Simulation summary

Rb2MnTe2 in Ibam, -1.5% biaxial strain in the (001) plane
functional: PBEsol+U
largest spin moment on one atom: 4.497 μB

Mn5Cr6VO16 in P1
functional: r2SCAN
largest spin moment on one atom: 4.450 μB

Fe4OF7 in Pc
functional: PBE+U
largest spin moment on one atom: 4.310 μB

double perovskite Sr2CuTeO6
functional: PBE+D3
largest spin moment on one atom: 0.745 μB
experimental value: ordered moment = 0.69 μB (tetragonal double perovskite, powder, for Cu, 1.5 K, neutron diffraction)

LiFeGe2O6 in C2/c
functional: r2SCAN
largest spin moment on one atom: 4.160 μB
experimental value: LiFeGe2O6 (P21/c): ordered moment = 4.48 μB (for Fe, at 1.5 K, by neutron diffraction)

MnAl4Sn in C2221
functional: PBE
largest spin moment on one atom: 3.010 μB

CoSO4 in Cmcm, +2.4% biaxial strain in the (100) plane
functional: r2SCAN
largest spin moment on one atom: 2.737 μB
energy relative to the unstrained cell: 3.776 meV/atom
mean in-plane stress, positive in tension: 2.707 GPa
experimental value: unstrained CoSO4 (CrVO4 type, Cmcm): ordered moment = 3.3 μB (for Co)

NiAs-type MnSe
functional: r2SCAN
largest spin moment on one atom: 4.292 μB

mercury nickel niobium oxide Hg2NiNb2O8 in C2/c
functional: PBE+U
largest spin moment on one atom: 1.800 μB

Ca2Cu2CrO5 in Cmmm
functional: PBE+U
largest spin moment on one atom: 3.510 μB

lead nickel molybdenum oxide Pb2NiMoO6 in Fm-3m
functional: LAK
largest spin moment on one atom: 1.708 μB

sodium chromium molybdenum oxide NaCrMo2O8 in C2/c
functional: r2SCAN
largest spin moment on one atom: 2.810 μB